Computed values

formula	symmetry	experiment	theory	average volume per atom [Å3/atom]
Y2Si	Cmcm	-	r2SCAN	26.1
K2Ni(NO3)4	Cc	-	r2SCAN+rVV10	13.3
Sc4Ni2In5	P2/m	-	r2SCAN	20.3
AgTaWO6	Ima2	-	r2SCAN+U	15.4
zircon-type ScVO4	I4_1/amd	volume 11.72 Å³/atom (diffraction)	r2SCAN	11.7
Rb2SnAs2	Ibam	volume 36.15 Å³/atom (diffraction)	r2SCAN+rVV10	35.9
zinc-blende GeC	F-43m	-	r2SCAN	11.9
Rh4SnSb3	Pm	-	r2SCAN	18.5
TlCuTe2	I-42d	-	HSE06	31.4
NaIn2PSe2	I-4m2	-	r2SCAN+rVV10	28.5
ScNb4C4	I4/m	-	r2SCAN	12.7
Pb7ZnTi12O32	Cm	-	HSE06+D3	13.3
BiAsS3	Pnma	-	r2SCAN	24.7
FeSi2	Fm-3m	FeSi2 (P4/mmm): volume 12.47 Å³/atom (diffraction)	r2SCAN	12.9
PdSn	Pnma	volume 18.74 Å³/atom (diffraction)	r2SCAN	19.5
Ti6AlSn	P-6m2	-	r2SCAN	17.2
TbNiGe2	Cmcm	volume 17.06 Å³/atom (diffraction)	revTPSS	17.3
Sr2Au3In2	Cmcm	-	r2SCAN	25.8
ZrCoSi	Pnma	-	r2SCAN	14.8
Li2BaSiS4	I-42m	-	r2SCAN	22.0
Cu2CdGeTe2S2	C2	-	r2SCAN	23.9
stannite Cu2ZnSiTe4	I-42m	-	HSE06	26.9
ordered AgGaSe0.5S1.5	C2	-	r2SCAN+rVV10	22.0
CsUVO6	P2_1/c	volume 17.31 Å³/atom (diffraction)	r2SCAN	17.6